First-principles data

crystal  space group  system  experimental value  theory  remark  result
SSe₂Sn₄Te  #25  -  -  GGA-PBEsol  -  density 6.131 g/cm³; mean distance to the nearest neighbour 2.888 Å; lattice constant a 4.208 Å; lattice constant b 6.008 Å; lattice constant c 8.489 Å; mean distance from the Sn site to its 6 nearest neighbours 2.997 Å
ScBi2FeO6  R3  +0.5% biaxial strain in the (0001) plane  -  GGA-PBEsol  -  volume 13.0 Å³ per atom
MoReS₈Sn₂  #156  -1% equibiaxial strain in (0001)  -  PBE+D3(BJ)  -  lattice constant a 3.359 Å; lattice constant c 23.66 Å; density 5.573 g/cm³; mean distance to the nearest neighbour 2.487 Å; shortest distance from Mo to its first shell of neighbours 2.450 Å; longest distance from Mo to its first shell of neighbours 2.453 Å
Zn3SSeTe  Imm2  -  -  DFT-LDA  -  hole mass (harmonic mean over directions) 0.235 m_e
HgZnCl4  -  sheet  -  GGA-PBE  -  ionization potential 7.51 eV
Co₂KMg₉  #191  in the KCo₂In₉ lattice  -  GGA-PBEsol  -  mean distance to the nearest neighbour 2.726 Å; mean distance from the Mg site to its first shell of neighbours 2.973 Å
TaWMoN3  R3  -  -  GGA-PBEsol  doubtful: the average over energy may be far from the value at the Fermi level itself, and can even change the other way  density of states within about 0.2 eV of the Fermi level 0.471 states/eV per atom
CdCu₂O₄Pb  #99  -  -  LDA+U  -  net moment 0.00 μB per atom
GaSe  -  two-dimensional crystal  -  MS2  -  electron affinity 3.54 eV
InNPTl  #160  pressure: 6 GPa  -  DFT-LDA  doubtful  mean Fermi velocity 4.234 10⁵ m/s
CuAu-ordered GaInP2  P-4m2  -  -  GGA-PBEsol  -  volume 22.6 Å³ per atom
α-GeTe  R3m  +0.75% biaxial strain in the (0001) plane  unstrained GeTe (Fm-3m): volume 27.16 Å³/atom (diffraction)  DFT-LDA  -  volume 25.5 Å³ per atom